1. KHF₂ (#166): SevenNet-0 (machine-learned potential) volume 17.9 Å³ per atom; vs lab value: KHF2 (I4/mcm): volume = 13.68 Å³/atom (diffraction)
2. BaMnGa₂Ge (#123): AM05 formation energy -0.38 eV per atom
3. B2 VRu (#221), -2% (111) biaxial strain: r²SCAN density of states within about 0.2 eV of the Fermi level 1.488 states/eV per atom, mean Fermi velocity 3.245 10⁵ m/s, energy relative to the unstrained cell 13.87 meV/atom, mean in-plane stress, positive in tension -8.675 GPa
4. In2Al2N3As (Pm): HSE formation energy -0.21 eV per atom
5. CaCu₂SiS₄ (#121), +0.8% [100] uniaxial strain: RS-DDH calculated smallest direct gap 3.395 eV
6. TiMo (#227): r²SCAN-L volume 16.0 Å³ per atom
7. Cu₂GaAlO₄ (#51): GGA-PBEsol calculated smallest direct gap 1.456 eV
8. Nb₉Fe₂Ru (#12): r²SCAN+SOC density of states within about 0.4 eV of the Fermi level 0.684 states/eV per atom
9. YHfB₄ (#191): OFR2 volume 10.8 Å³ per atom
10. Li₃Au₃H₄F₂ (#8): vdW-DF2 formation energy -1.04 eV per atom
11. LaMnSi3 (I4mm): GGA-PBEsol bulk modulus 114 GPa
12. MgZnSi₂P₄ (#8): vdW-DF2 energy of mixing from MgSiP2 and ZnSiP2 in the Cm structure 3.387 meV/atom
13. LaMgSi (#109): r²SCAN density of states within about 0.2 eV of the Fermi level 0.751 states/eV per atom
14. NbW₂S₄ (#12): r²SCAN volume 16.6 Å³ per atom
15. Mg₂Al₃InSe₈ (#166): GGA-PBEsol electron effective mass 0.27 electron masses
16. RbKCd₂As₂ (#99): optB88-vdW (remark: doubtful: the gap is so narrow that the bands may be crossed or inverted) calculated band gap 0.08 eV
17. CdHgZn₂S₄ (#160), [112̄0] axis strained by -4.5%, remaining dimensions unchanged: HSE mean distance to the nearest neighbour 2.382 Å, shortest distance from Hg to its first shell of neighbours 2.477 Å, longest distance from Hg to its first shell of neighbours 2.509 Å
18. WZr₂TiN₂ (#38): AM05 density of states within about 0.2 eV of the Fermi level 0.581 states/eV per atom
19. K3Rh3TeSe5 (Cm): PET-OMat-S (machine-learned potential) transverse speed of sound in a polycrystal 2.136 km/s, elastic Debye temperature 244.6 K
20. HfZrSe₂Te₂ (#164), +0.5% (0001) biaxial strain: r²SCAN+D3(BJ) (remark: without LO-TO splitting) highest zone-center phonon 232 cm⁻¹
21. LaAuSTe (#166): rVV10 volume 29.4 Å³ per atom
22. LaRhGa₃ (#107): PET-OMAD-S (machine-learned potential) bulk modulus 87 GPa
23. Be₅Se₂Te₃ (#119): TM hole mass (harmonic mean over directions) 0.339 m_e
24. Y₂SiS (#141): GGA-PBEsol volume 22.2 Å³ per atom
25. RbAuI2 (P63/mmc): GGA-PBEsol formation energy -0.83 eV per atom
26. TiTa₂C₂ (#71): HSE formation energy -0.79 eV per atom
27. LaGa₂ (#191): r²SCAN+SOC formation energy -0.82 eV per atom; vs lab value: formation enthalpy = -208 kJ/mol (give or take 0.025, by direct synthesis calorimetry)
28. Cu₂C (#225): HSE lowest optical phonon at the zone centre (negative if imaginary) 206.3 cm⁻¹
29. Pd₄Cu (#139): HSE (remark: without LO-TO splitting) highest zone-center phonon 220 cm⁻¹
30. GaO (#44), +0.5% [010] uniaxial strain: GGA-PBEsol (remark: without LO-TO splitting) highest zone-center phonon 621 cm⁻¹
31. Ag₂Pd₂SnSb (#99): r²SCAN+rVV10 density of states within about 0.2 eV of the Fermi level 0.336 states/eV per atom
32. Ga₃PAs₂ (#139): r²SCAN volume 18.2 Å³ per atom